Simulation summary

| Crystal | Space group | measured | Theory | Result |
|---|---|---|---|---|
| hexagonal Mn₅Si₃ | - | - | r2SCAN | magnetization M 1.8 μB/atom |
| AgIn2S3I | Cm | - | r²SCAN+rVV10 | enthalpy of formation -0.6 eV/atom |
| Ca₂SbI | R3̄m | - | r²SCAN+rVV10 | enthalpy of formation -1.5 eV/atom |
| cubic K2SnCl6 | Fm-3m | volume 27.64 Å³/atom (diffraction) | r²SCAN+rVV10 | volume per atom 27 A^3/atom |
| Heusler Co₂MnSi | - | ordered moment 3.57 μB (Heusler, for Mn), saturation magnetisation 1.27 T (full Heusler) | r2SCAN | site magnetic moment (max.) 3.08 μB; saturation magnetization 1.34 T; magnitude of the spin polarization at the Fermi level 100 %; energetic preference for ferromagnetism over the lowest-lying alternative ordering 181.9 meV per magnetic atom |
| chalcopyrite MgSiN₂ | I4̄2d | MgSiN2 (wurtzite-type superstructure, orthorhombic, Pna21): band gap 5.6 eV (powder, X-ray absorption and emission spectroscopy) | DD-r²SCANH | calculated band gap 5.8 eV |
| Ag₂ZnI₄ | I4̄2m | - | r2SCAN | enthalpy of formation -0.5 eV/atom |
| LaRh₅Si₂ | Immm | - | PBEsol | bulk modulus K 187 GPa |
| CuIn2Te3I | Cm | - | HSE06 | calculated direct gap Eg^dir 1.33 eV |
| ScInSe2 | R-3m | - | DD-r²SCANH with spin-orbit coupling | excess of the smallest direct bandgap over the fundamental bandgap at the DD-r2SCANH level 0.70 eV |
| Ag₂MgI₄ | I4̄2m | - | r2SCAN | theoretical density 4.65 g cm⁻³; energy above the convex hull of competing phases 20 meV atom⁻¹; cohesive energy Ec 2.47 eV/atom |
| inverse Heusler Mn₂CoSi | - | - | r2SCAN | magnetization M 0.8 μB/atom |